DFT results

crystal, space group, system, expt., theory, result
magnesium tin nitride (MgSnN2), R3m, -, -, SevenNet-0+D3(BJ) (machine-learned potential), lowest zone-center optical phonon frequency (negative if imaginary) 130.5 1/cm
NbKH3, Pm-3m, -1% biaxial strain parallel to (111), -, GGA-PBEsol, lowest zone-center optical phonon frequency (negative if imaginary) 179.5 1/cm
cubic tungstia, -, "(001) biaxial strain, ε∥ = +1%, ε⊥ = 0", -, r2SCAN meta-GGA, lowest zone-center optical phonon frequency (negative if imaginary) -321.4 1/cm
PbFCl-type BaFBr, -, -, "refractive index 1.738 (powder, at 589 nm, in the basal plane, grain immersion in white light)", GGA-PBE, lowest zone-center optical phonon frequency (negative if imaginary) 69.88 1/cm; direction-averaged optical dielectric constant 3.205; long-wavelength index of refraction (isotropic average) 1.790; signed birefringence (nε − nω) -0.025
CuLuCsO3, Imm2, -, -, PET-OMat-S (machine-learned potential), lowest zone-center optical phonon frequency (negative if imaginary) -240.8 1/cm
rutile tungsten(IV) oxide, -, -, -, DFT-LDA, lowest zone-center optical phonon frequency (negative if imaginary) 130.1 1/cm
Co2MoTi, Fm-3m, -, -, PET-OMat-S (machine-learned potential), lowest zone-center optical phonon frequency (negative if imaginary) 166.7 1/cm
GaSbSeTe2, -, nanosheet, -, GGA-PBEsol, lowest zone-center optical phonon frequency (negative if imaginary) -25.25 1/cm
Co5Ni3Si2Ge2, Pmm2, -, -, PET-OMat-S (machine-learned potential), lowest zone-center optical phonon frequency (negative if imaginary) -92.48 1/cm
In2ScYN4, R-3m, "ε_[11-20] = -3%, uniaxial", -, GGA-PBEsol, lowest zone-center optical phonon frequency (negative if imaginary) 79.46 1/cm; direction-averaged optical dielectric constant 8.952; long-wavelength index of refraction (isotropic average) 2.992
ZnCd6SeTe6, Cm, -, -, PET-OMAD-S (machine-learned potential), lowest zone-center optical phonon frequency (negative if imaginary) 30.67 1/cm
W3SnC, Pm-3m, -, -, SevenNet-l3i5 (machine-learned potential), lowest zone-center optical phonon frequency (negative if imaginary) -50.17 1/cm